Within DFT-PBE, 6H-SiC (P63mc) (started as P63mc (form 1)) is found to have a ΔE relative to R3m of -0.08 meV atom⁻¹.
Within DFT-PBE, wurtzite InN (P63mc) (+1.2% biaxial strain in the (0001) plane) (remark: without LO-TO splitting) is found to have a top zone-centre optical mode of 528 cm^-1. As measured, InN (F-43m) has a highest zone-centre phonon of 457 cm⁻¹ (film, Raman scattering).
Within GFN1-xTB (tight binding), hcp rhodium metal (pressure: 6 GPa) is found to have a lowest optical phonon frequency at Γ (imaginary shown as negative) of 99.55 cm^-1.
Within PET-OMAD-S (machine-learned potential), Ta3Al5 (#47) is found to have a lowest optical phonon frequency at Γ (imaginary shown as negative) of 109.1 cm^-1.
Within DFT-PBEsol, Ti5Al2C3 MAX phase (ε_biax = +0.5% in the (10-10) plane) is found to have a volume per atom of 13.0 Å3/atom.
Within DFT-PBE, NaBiO2 (R-3m) (+1.5% biaxial strain in the (10-10) plane) (remark: doubtful) is found to have a hole effective mass (harmonic mean over directions) of 2.295 m₀.
C15 HfV2 (#227) (ε_biax = -2% in the (001) plane) was studied in DFT-PBEsol, where its mass density equals 9.944 g/cm^3, its mean nearest-neighbour distance equals 2.650 Å, its minimum distance from V to its nearest neighbors equals 2.501 Å, its longest V–neighbour distance in the first coordination sphere equals 2.575 Å and its perpendicular strain ε_⊥ along the (001) normal equals 3.752 %. In the lab, unstrained HfV2 (Laves C15, Fd-3m) shows a density of 9.3 g/cm³.
Within revTPSS, IrCo3 (P-6m2) (+2% biaxial strain in the (0001) plane, other dimensions held) is found to have a net magnetic moment μ of 1.39 μB/atom.
Within rigid-ion Morse (force field), Sr2ZrSnO6 (Pmm2) (remark: doubtful) is found to have a Voigt–Reuss–Hill shear modulus of 97.43 GPa, a VRH-averaged elastic modulus E of 245.0 GPa, a Poisson's ratio ν_H in the Hill approximation of 0.257, a polycrystalline longitudinal sound velocity of 7.217 km s⁻¹, a v_t (polycrystal) of 4.125 km s⁻¹ and an elastic Debye temperature θ_D of 566.8 K.
KLaTi2O6 (#38) was studied in DFT-PBE, where its calculated minimum direct energy gap equals 2.071 eV.
CdSc2Te4 (I-4) was studied in DFT-r2SCAN, where its mass density equals 4.512 g/cm^3, its mean nearest-neighbour distance equals 2.808 Å, its unit cell dimension a equals 6.408 Å, its c lattice constant equals 12.77 Å and its average Te-site bond length (3 nearest neighbors) equals 2.819 Å.
Co3NiSi4 (#146) (-4.5% [1-100] uniaxial strain, lateral dimensions fixed) was studied in DFT-PBEsol, where its mean nearest-neighbour distance equals 2.260 Å, its minimum distance from Si to its nearest neighbors equals 2.225 Å and its longest Si–neighbour distance in the first coordination sphere equals 2.753 Å.